Calculated properties

Q: What does DFT (PBEsol) give for LuO6Sr2V (P4/mmm)?
A: The heat of formation is -3.01 eV per atom.

Task: estimate the DFT (PBE) result for C2Hf2N3Ti3 (R3m).
Answer: electronic DOS in a window of about ±0.2 eV centered on the Fermi energy 0.277 states/eV per atom

Task: estimate the DFT (PBE) result for a two-dimensional (2D) nanosheet of SSe5Sn2Zr (remark: doubtful).
Answer: electron affinity (EA) 5.56 eV

Q: What does DFT-LDA give for Ba2O6TiZr (P4/mmm) (+2% [110] uniaxial strain, lateral dimensions fixed)?
A: The computed direct band gap is 1.885 eV.

Task: estimate the DFT (PBE) result for yttrium oxytungstate (Y2WO6) (Cmce) (using the Bi2WO6 cell parameters) (remark: doubtful).
Answer: harmonic mean of the directional hole effective masses 1.797 mₑ

Q: What does r2SCAN+rVV10 give for CdZnO2 (P3m1) (remark: doubtful: it includes the strain energy of another functional's geometry)?
A: The heat of formation is -1.39 eV per atom.

Task: estimate the PET-OMat-S (machine-learned potential) result for γ′-CFe4 (Pm-3m).
Answer: volume 10.6 Å³/atom

In experiments on NaS2V (R-3m), a = 3.57, c = 19.65 Å (α-NaFeO2 type, hexagonal axes).
Q: What does DFT (PBEsol) give for O3-type NaS2V (remark: not the ground state)?
A: The density is 3.278 g/cm^3, the average nearest-neighbor distance is 2.521 Å, the unit-cell parameter a is 3.527 Å, the c-axis lattice parameter is 19.48 Å and the average of the 3 shortest interatomic distances from the S site is 2.427 Å.

Q: What does SevenNet-l3i5+D3(BJ) (machine-learned potential) give for trigermanium tetranitride (Ge3N4) (I-43d)?
A: The structural energy difference relative to the P63/m form is 34.82 meV/atom.

Q: What does SevenNet-0 (machine-learned potential) give for Ge2S8SiZr (C2/m) (remark: doubtful: it relaxed to a cell whose proportions differ from the given one's by over 8%)?
A: The lowest optical phonon frequency at Γ (imaginary shown as negative) is -158.7 cm⁻¹.

Q: What does r2SCAN meta-GGA give for CaCuSe2 (P4/mmm)?
A: The bulk modulus K is 56 GPa.

In experiments on NiAs (P63/mmc), the volume is 14.07 Å³/atom (diffraction).
Q: What does DFT (PBEsol) give for niccolite (nickel monoarsenide)?
A: The volume is 13.9 Å³/atom.

Q: What does DFT (PBE) give for a two-dimensional (2D) nanosheet of SbScSeTe2 (uniaxial ε = +1% along the shortest lattice translation)?
A: The average nearest-neighbor distance is 2.905 Å, the geometric thickness (center to center of the outermost atoms) is 6.867 Å, the d_min(Sb–first shell) is 2.962 Å, the maximum distance from Sb to its first-shell neighbors is 3.076 Å and the resulting in-plane strain in the transverse direction is -0.245 %.

Q: What does DFT (PBE) give for rock salt titanium(III) nitride?
A: The electronic DOS in a window of about ±0.2 eV centered on the Fermi energy is 0.405 states/eV per atom and the Fermi-surface average of vF is 7.293 10⁵ m/s.

Q: What does DFT-LDA give for europium digermanide (EuGe2) (P6/mmm) (biaxially strained by +2% in the (0001) plane)?
A: The volume is 21.9 Å³/atom.

Task: estimate the PET-OMat-S (machine-learned potential) result for CMg6NZn2 (P4/mmm) (biaxially strained by -1.6% in the (100) plane).
Answer: strain energy 3.803 meV/atom and mean in-plane normal stress in the tension-positive convention -2.395 GPa